Al2AgNaS4 in I-4, (001) in-plane biaxial strain of +2% by HSE06 -> a 6.070 Å, c lattice constant 9.655 Å, theoretical density 2.923 g cm⁻³, mean NN distance 2.367 Å, shortest bond length from Na to its first coordination sphere 2.736 Å, maximum first-shell Na–neighbour separation r_max 2.736 Å
Ti2BN in Cmcm by r2SCAN -> electronic DOS in a window of about ±0.2 eV centered on the Fermi energy 0.353 states/eV per atom
Hf2RuRh in Fm-3m by RPA@r²SCAN -> formation energy per atom -0.81 eV per atom
Co5Ni in P4/mmm by HSE06 (remark: doubtful: the run may have ended in a false, metastable or unconverged electronic or spin state; without LO-TO splitting) -> top zone-centre optical mode 303 cm⁻¹
LaSeO3F in P-1, -3% [001] uniaxial strain by r2SCAN -> mean atomic volume 18.4 Å3/atom
ScCsS2 in P-3m1 by r2SCAN -> min. optical phonon freq. at Γ (imag. as negative) 58.48 cm⁻¹, κ_l,avg (300 K) 4.387 W/m·K, in-plane (⊥ c) lattice thermal conductivity at 300 K 5.135 W/m·K, phonon thermal conductivity along the c-axis at 300 K 2.891 W/m·K, directionally averaged lattice thermal conductivity at 300 K without isotope scattering 4.396 W/m·K
FeZr2 in Cmcm by MACE-MPA-0 (machine-learned potential) -> mean atomic volume 18.3 Å3/atom; vs lab value: FeZr2 (I4/mcm): volume 19.01 Å³/atom (diffraction)
Cu3Pt2 in C2/m by SG4 -> electronic DOS in a window of about ±0.2 eV centered on the Fermi energy 0.569 states/eV per atom
Ni6GeSi2 in P-6, lattice fixed to that of Pd6GeSi2 by BEEF-vdW -> electronic DOS in a window of about ±0.2 eV centered on the Fermi energy 0.445 states/eV per atom
V2TaC2 in Immm by r2SCAN -> mean atomic volume 11.4 Å3/atom
CsMgSbBr6 in P312, at 1.5 GPa by BEEF-vdW (remark: without LO-TO splitting) -> top zone-centre optical mode 246 cm⁻¹
AlGa2NAs2 in P3m1 by PBEsol -> second-order elastic constant C33 184.2 GPa, second-order elastic constant C44 35.86 GPa, Poisson's ratio ν_H in the Hill approximation 0.308, calculated Vickers hardness (empirical relation) 5.487 GPa, polycrystalline longitudinal elastic wave velocity v_l 5.192 km s⁻¹, transverse sound velocity v_t of the polycrystalline aggregate 2.733 km s⁻¹